Computed values

PBEsol run on Ti-Ni compound Ti2Ni [I4/mmm, no. 139], (001)-plane biaxial strain: +1.2% (remark: without LO-TO splitting) finished: top zone-centre optical mode = 325 cm-1
PET-OMat-S (machine-learned potential) run on Sn2Ge3Se2Te2S [Cm] (remark: doubtful: the cell and its end members may not have kept one structure) finished: ΔE_mix vs. Cm Sn2Ge3Se2Te3 and Cm Sn2Ge3Se2S3 = 19.98 meV atom⁻¹
HSE06 run on Na2LaScSeS3 [Pm, no. 6], (010)-plane biaxial strain: +2% finished: average volume per atom = 24.4 Å^3/atom
PBEsol run on Ta2Nb2AsSb3 [Pmm2, no. 25] finished: DOS near EF (about ±0.2 eV) = 0.231 states/eV per atom, GH = 67.87 GPa, Young's modulus E in the Hill approximation = 177.1 GPa, isotropic Poisson ratio (VRH) = 0.304, longitudinal wave velocity of the polycrystalline aggregate = 4.831 km/s, speed of sound (shear waves, polycrystal) = 2.562 km/s
r2SCAN run on NbAsS [Immm, no. 71], ε_[001] = +1.5%, uniaxial finished: average volume per atom = 17.7 Å^3/atom
PBEsol run on Ru3InSiGe [I4/mmm, no. 139] (remark: without LO-TO splitting) finished: top zone-centre optical mode = 339 cm-1
optB86b-vdW run on Mo3Ni2 [C2/m], on the lattice of Fe3Ni2 finished: DOS near EF (about ±0.2 eV) = 0.402 states/eV per atom
B3PW91 run on α-SnS, ε_[010] = -0.75%, uniaxial finished: calculated minimum direct band gap = 2.273 eV; vs experiment: unstrained SnS (alpha-SnS, orthorhombic Pnma): smallest direct gap = 1.3 eV (single crystal, 300 K, spectroscopic ellipsometry)
Stillinger-Weber (force field) run on ordered Hg0.8Zn0.2S [I-4m2, no. 119], ε_[100] = +0.5%, uniaxial (remark: without LO-TO splitting) finished: top zone-centre optical mode = 429 cm-1
PET-OMat-S (machine-learned potential) run on magnesium zinc oxide (Mg2ZnO3) [P3m1, no. 156], 6 GPa finished: mean κ_lat (T = 300 K) = 31.36 W/(m·K), lattice thermal conductivity perpendicular to the c axis at room temperature = 38.90 W/(m·K), lattice thermal conductivity κL along c at room temperature = 16.27 W/(m·K), isotropic average of the lattice thermal conductivity tensor at room temperature in the absence of isotopic disorder = 34.00 W/(m·K)
PBEsol run on Hf2VRh9 [P-3m1] finished: E_form = -0.61 eV atom⁻¹
r2SCAN run on Y2CuAgSn [Amm2] finished: d_max from Ag to its first coordination shell = 3.043 Å